Computed values

PBEsol predicts that NiZrH2 (space group #65) has a cell volume per atom of 8.6 Å3/atom.
r²SCAN gives SiC (space group Pmm2) (+2.4% biaxial strain in the (010) plane, other dimensions held) (remark: doubtful) a strain energy of 15.27 meV/atom.
PET-OMat-S (machine-learned potential) predicts that Sc3B5N8 (space group C2) has a heat of formation of -1.14 eV atom⁻¹.
PBE+U gives K2MnSe2O7 (space group P-421m) a heat of formation of -1.61 eV atom⁻¹.
r²SCAN gives cubic SnBaO3 (space group #221) (-1% uniaxial deformation along [001]) a me* of 0.20 m_e. In experiments on SnBaO3 (Pm-3m), the electron mass is 0.35 m_e (film, 9e+19 carriers per cm³, La-doped, heteroepitaxial on SrTiO3, IR spectroscopy).
PBEsol predicts that ordered Ga0.5Al0.5N (space group #156) (biaxially strained by -1% in the (0001) plane) has a strain perpendicular to the (0001) plane of 0.520 %.
PBE predicts that CoPtSi2 (space group #26) (-2.4% uniaxial deformation along [100]) has an a of 3.314 Å, a lattice constant b of 6.006 Å, a c of 5.373 Å, a crystal density of 9.633 g/cm³, an average nearest-neighbour interatomic distance of 2.307 Å and a shortest bond length from Co to its first coordination sphere of 2.271 Å.
AM05 predicts that antifluorite SnMg2 (space group #225) (with the lattice vectors of Mg2Pb) has a bulk elastic modulus of 35 GPa. Measurements on unstrained SnMg2 (Fm-3m) find a bulk modulus of 41.3 GPa (Voigt average from measured stiffnesses).
GW (G0W0@PBEsol) predicts that β-NaS (space group #194) (biaxially strained by +1.5% in the (11-20) plane) has a theoretical Eg of 2.76 eV.
PBE predicts that HfPtSSe3 (space group P3m1) (remark: doubtful: it includes the strain energy of another functional's geometry) has a heat of formation of -0.94 eV atom⁻¹.
r²SCAN predicts that Zr4HfC2N3 (space group #8) has an electronic density of states near the Fermi level (within about 0.2 eV) of 0.237 states/eV per atom.
PET-OMAD-S (machine-learned potential) gives ordered Si0.5Ge0.5 (space group #15) a heat of formation of 0.12 eV atom⁻¹.
HSE06@PBE predicts that Ruddlesden–Popper Nb2SrLi2O7 (space group #63) (biaxially strained by -1.5% in the (001) plane) has a theoretical direct band gap of 3.716 eV.
PBE gives Al2ScGaO6 (space group #146) (+1.6% (11-20) biaxial strain, out-of-plane dimension fixed) a theoretical direct band gap of 4.173 eV.
r²SCAN gives Cu2BaO2 (space group #141) (biaxially strained by -4.5% in the (100) plane) (remark: doubtful) a c of 9.607 Å and a shortest bond length from Ba to its first coordination sphere of 2.451 Å. Experiment gives unstrained Cu2BaO2 (I41/amd) a = 5.722, c = 10.064 Å (diffraction).
PET-OMat-S (machine-learned potential) gives Ti3Nb3SnSb (space group R3) an elastic modulus C44 of 45.00 GPa, a νH of 0.374, an isotropic aggregate VP of 4.872 km s⁻¹, a shear sound speed (polycrystalline) of 2.187 km s⁻¹ and a ΘD (elastic) of 278.2 K.
r²SCAN predicts that In3Sc2Y3N8 (space group #8) has a heat of formation of -1.26 eV atom⁻¹.
PBE gives Co3CdMg2O6 (space group #146) (remark: not the ground state) an electronic density of states near the Fermi level (within about 0.4 eV) of 0.424 states/eV per atom, a spin polarisation near the Fermi level of -92.79 % and a largest local spin magnetic moment μ_spin of 2.554 μB.
PBE predicts that a 2D sheet of HfSTe (biaxially strained in plane by +2.25%) (remark: doubtful) has an electron affinity (EA) of 5.22 eV.
CHGNet 0.3.0 (machine-learned potential) gives In2ZnCoLi4 (space group #160) (biaxially strained by +0.8% in the (10-10) plane) a cell volume per atom of 15.8 Å3/atom.
LDA gives TaNbP2 (space group Imm2) a heat of formation of -1.08 eV atom⁻¹.
HSE06 gives ZrSiC2 (space group #156) a theoretical direct band gap of 1.341 eV.
PBE predicts that ScTi6Nb (space group P-6m2) (+3% shear strain between [1-100] and [0001]) has an electronic density of states near the Fermi level (within about 0.2 eV) of 1.120 states/eV per atom.
revPBE predicts that Ti3SrBa2O9 (space group #99) has a theoretical direct band gap of 2.411 eV.
PBEsol gives Fe3Co2Ni (space group Cmmm) a net magnetic moment μ of 2.01 μ_B/atom.
MACE-MPA-0 (machine-learned potential) predicts that TiNb (space group #221) has a cell volume per atom of 17.6 Å3/atom.
MACE-MPA-0 (machine-learned potential) gives TiMg2SiO6 (space group #146) (-1.2% uniaxial deformation along [0001]) a strain energy of 1.150 meV/atom and a uniaxial stress (+ tensile, − compressive) of -3.152 GPa.
HSE06+D3(BJ) predicts that SnZnO2 (space group Pm) (at 8 GPa) (remark: doubtful: the step to a band edge, which was taken from another method's bands, may not hold here) has a theoretical Eg of 0.00 eV.
PBE predicts that AlLa3C (space group #221) has a νH of 0.239, an isotropic aggregate VP of 4.443 km s⁻¹, a shear sound speed (polycrystalline) of 2.603 km s⁻¹ and a ΘD (elastic) of 280.8 K.
PBEsol gives MnP-type CrP (+1.5% (001) biaxial strain, out-of-plane dimension fixed) a theoretical Eg of 0.00 eV.
PBEsol gives InGa3Al2N6 (space group Cm) (+1.5% biaxial strain in the (010) plane) a strain energy of 5.767 meV/atom and a mean in-plane stress σ∥ (positive = tensile) of 5.369 GPa.
PET-OMat-S (machine-learned potential) gives α-Ga (-1% uniaxial deformation along [010]) a strain energy of 0.499 meV/atom and a uniaxial stress (+ tensile, − compressive) of -0.760 GPa.